DFT results

compound	space group	system	functional	remark	result	experiment
YNb<sub>2</sub>Ru<sub>3</sub>	P4/mmm	-	DFT-PBEsol	-	lowest zone-center optical phonon frequency (negative if imaginary) 75.18 cm^-1	-
MgMnCu<sub>2</sub>S<sub>4</sub>	I-42m	In substitutional on Cu, 1 in 8	DFT-PBEsol	-	a-axis lattice constant 5.376 Å; cell length c 10.55 Å; average of the 4 shortest interatomic distances from the doping site 2.464 Å; relative change in volume per atom 3.451 %	-
ScAgAl	P-62c	-	PET-OMAD-S (machine-learned potential)	doubtful	mean atomic volume 18.2 Å³/atom	-
PbSnO<sub>3</sub>	C2/c	neutral Sn vacancy (site 1 of 2), 40-atom cell	PBEsol0	-	calculated largest energy gap near the Fermi level 2.610 eV; calculated E<sub>gap</sub> (HOMO-LUMO) 2.610 eV	undoped PbSnO3 (Fd-3m): band gap 2.8 eV (powder, UV-vis diffuse reflectance)
Sr<sub>2</sub>In<sub>7</sub>Ge	P-4m2	neutral In vacancy (site 3 of 5), 30-atom cell, from the pure elements	DFT-HSE06	doubtful: it includes the strain energy of another functional's geometry	E<sub>f</sub> 0.14 eV	-
HfSe3	P21/m	-	rVV10	-	a-axis lattice constant 5.475 Å; length of lattice vector b 3.775 Å; cell length c 9.519 Å	a = 5.379 Å (295 K, powder X-ray diffraction, on the paper's own axes)
Ge	P42/mnm	(101) surface, 9.7 Å film, hydrogen-capped	DFT-r2SCAN	-	ionization energy 5.19 eV	-
Ba3Ta4O12	Im-3m	Bi substituting for Ta, 1 in 8	r2SCAN+SOC	-	density of states within about 0.4 eV of the Fermi energy 0.097 states/eV per atom	-
Hf<sub>4</sub>GaSnN<sub>2</sub>	P-6m2	-	optPBE-vdW	-	density of states within about 0.4 eV of the Fermi energy 0.371 states/eV per atom	-
EuPtGe	P213	-	DFT-r2SCAN	-	density of states within about 0.4 eV of the Fermi energy 2.239 states/eV per atom; spin polarisation near the Fermi level 89.70 %; highest spin moment of any atom 6.863 μ_B	-
Si4Sn3Ge	P-43m	C substituting for Ge, 1 in 4	DFT-r2SCAN	-	density of states within about 0.4 eV of the Fermi energy 0.046 states/eV per atom	-
Sr2SiGeS6	Fm-3m	-	DFT-HSE06	-	calculated bandgap 0.00 eV	-